V3C2N (Immm), +1.5% biaxial strain in the (001) plane
functional: DFT (r2SCAN)
atomic volume: 9 Å3/atom

BiSeI (Cmc2₁)
functional: r²SCAN+D3(BJ)
atomic volume: 35 Å3/atom
measured: BiSeI (Pnma): volume = 32.34 Å³/atom (293 K, diffraction)

Ta3Ru (Fm-3m)
functional: rev-vdW-DF2
atomic volume: 17 Å3/atom

ZrCo₂Ge (Immm)
functional: HISS
atomic volume: 14 Å3/atom

Ge2S3Se (Pm), -1% biaxial strain in the (100) plane
functional: rVV10
atomic volume: 21 Å3/atom

ZnGeP₂ (P-4m2), +2% biaxial strain in the (001) plane
functional: DFT (PBEsol)
atomic volume: 20 Å3/atom
measured: unstrained ZnGeP2 (I-42d): volume = 20.05 Å³/atom (diffraction)

ordered Mg₀.₅Cd₀.₅PtO₃ (R3)
functional: DFT (r2SCAN)
atomic volume: 11 Å3/atom

ordered InSb₀.₂₅P₀.₇₅ (Cm)
functional: DFT (PBEsol)
atomic volume: 28 Å3/atom